Simulation summary

Ca4As2HBr in R-3m, R-3m order with 40% unlike pairs by DFT (r2SCAN) -> mean atomic volume 25.6 Å^3/atom
BaTa2Se2S4 in Cm, at a pressure of 1 GPa by hybrid DFT (HSE06) -> mean atomic volume 27.3 Å^3/atom
Sn2Ge in Fm-3m by hybrid DFT (HSE06) -> mean atomic volume 27.7 Å^3/atom
ZrIr2Co in P4/mmm, (100) biaxial strain, ε = -3.6% by DFT (PBEsol) -> mean atomic volume 13.8 Å^3/atom
SnTe in P21/m by r2SCAN+rVV10 (remark: doubtful) -> mean atomic volume 31.7 Å^3/atom; vs experiment: SnTe (Fm-3m): volume = 31.55 Å³/atom (diffraction)
WCoGe in Pnma by DFT (PBEsol) -> mean atomic volume 13.1 Å^3/atom
Ag7Ga2 in P-3m1, +1% uniaxial strain along [0001] by DFT (PBEsol) -> mean atomic volume 16.6 Å^3/atom
Pd2ScTe3 in P-3m1 by DFT (r2SCAN) -> mean atomic volume 24.5 Å^3/atom
PbGe3Te4 in R3m by DFT (PBEsol) -> mean atomic volume 28.9 Å^3/atom
Zr2TiCo2Si3 in Cmc21, +1% biaxial strain in the (001) plane by PET-MAD-S 1.6 (machine-learned potential) -> mean atomic volume 15.1 Å^3/atom
YNi2B2 in Fddd, +1% uniaxial strain along [001] by hybrid DFT (HSE06) -> mean atomic volume 12.2 Å^3/atom
Ag2ZnSiSe2Te2 in C2, [100] axis strained uniaxially by +1% by PET-MAD-S 1.6 (machine-learned potential) -> mean atomic volume 26.9 Å^3/atom
La4IrO7 in C2/m by DFT (r2SCAN) -> mean atomic volume 15.5 Å^3/atom
VMnFe in P4/nmm by MACE-MPA-0 (machine-learned potential) -> mean atomic volume 12.1 Å^3/atom
Mo4Ge3Sn in Amm2, at a pressure of 1 GPa by DFT (PBEsol) -> mean atomic volume 19.6 Å^3/atom
MgZn5S5Se in P3m1 by DFT (LDA) -> mean atomic volume 20.0 Å^3/atom
Tl2NbO3F in I4mm by SevenNet-0 (machine-learned potential) -> mean atomic volume 17.9 Å^3/atom
Rh6FeCuGa8 in I4/mmm by DFT (PBEsol) -> mean atomic volume 13.2 Å^3/atom
VMnAl2 in P4/mmm by PET-OMat-S (machine-learned potential) -> mean atomic volume 13.8 Å^3/atom
Ne in Fm-3m, at a pressure of 4.5 GPa by HSE06+D3 (remark: doubtful: two programs disagree under rVV10) -> mean atomic volume 13.2 Å^3/atom
C6H8N2O2 in P21/c, (001) biaxial strain, ε = +2.4% by r2SCAN+D4 -> mean atomic volume 8.7 Å^3/atom; vs experiment: unstrained C6H8N2O2 (P21/c): volume = 8.64 Å³/atom (173 K, diffraction)
TiTaCo4Ni2 in Pmm2 by DFT (r2SCAN) (remark: doubtful) -> mean atomic volume 11.7 Å^3/atom
HfZr2Si2 in P3m1 by DFT (r2SCAN) -> mean atomic volume 21.8 Å^3/atom
BaSr2RuSb2O6 in P3m1, +1% biaxial strain in the (0001) plane by PET-MAD-S 1.6 (machine-learned potential) -> mean atomic volume 16.3 Å^3/atom